[PBEsol] monoclinic gallium yttrium aluminum nitride GaYAlN₃ in C2/m: me* = 0.42 m0
[PBEsol] monoclinic hafnium titanium tin oxide Hf₂TiSnO₈ in Cm: density = 6.828 g/cm^3, average nearest-neighbor distance = 1.997 Å, a-axis length = 11.05 Å, b = 3.920 Å, c-axis lattice parameter = 7.814 Å, conventional unit cell angle β = 110.6 °
[PBE] rhombohedral scandium aluminum antimonide ScAlSb₂ in R3m, (112̄0) slab, 4.5 Å thick film (remark: doubtful: the cells may differ in a second way, such as a distortion that only some of them made, so their differences needn't come from the stated change): valence band maximum below the vacuum level = 4.92 eV
[r2SCAN] monoclinic intermetallic Pd₂Au₃Ag in C2/m, (010) slab, 12.8 Å thick film: average nearest-neighbor distance = 2.800 Å, geometric slab thickness excluding atomic radii = 11.38 Å, shortest nearest-neighbor distance = 2.748 Å
[PBE+SOC] MoPt in Pmma, (100) surface, 11.2 Å film: electron work function = 4.99 eV
[PBE] monoclinic intermetallic TiMoAl₆ in C2/m, neutral Al-site vacancy (V_{Al}) (next to 8 Al, 2 Mo and 2 Ti), 24-atom cell, chemical potentials of the pure elements: formation enthalpy = 1.73 eV
[PBEsol+D3(BJ)] orthorhombic Al₂BN₃ in Cmc2₁, (100) slab, 13.4 Å thick film: valence band maximum below the vacuum level = 4.98 eV
[rev-vdW-DF2] rhombohedral C in R3̄m, free-standing 2D crystal, 4-layer stack (remark: doubtful): electron work function = 4.44 eV; vs measured: C (graphene monolayer, P63/mmc): work function 4.4 eV (monolayer, UPS)
[PBE0+D3(BJ)] monoclinic GeSiO₄ in P2₁/c, (010) slab, 6.6 Å thick film: valence band maximum below the vacuum level = 10.16 eV
[MS2] monoclinic magnesium mercury iodide MgHgI₄ in P2₁/m, free-standing 2D crystal, 1L: calculated minimum direct band gap = 2.329 eV
[LAK] tetragonal lead zirconium titanium oxide Pb₂ZrTiO₆ in I4mm, Br replacing O (Br_{O}) (site 2 of 3), 1 out of 18 (remark: doubtful): net μ_spin per cell = 0.100 μB, largest on-site spin moment = 0.425 μB
[PW91] orthorhombic intermetallic ZrNb₂ in Fmmm, (010) slab, 4.9 Å thick film (remark: doubtful: it includes the strain energy of another functional's geometry): surface energy per unit area = 1.71 J/m^2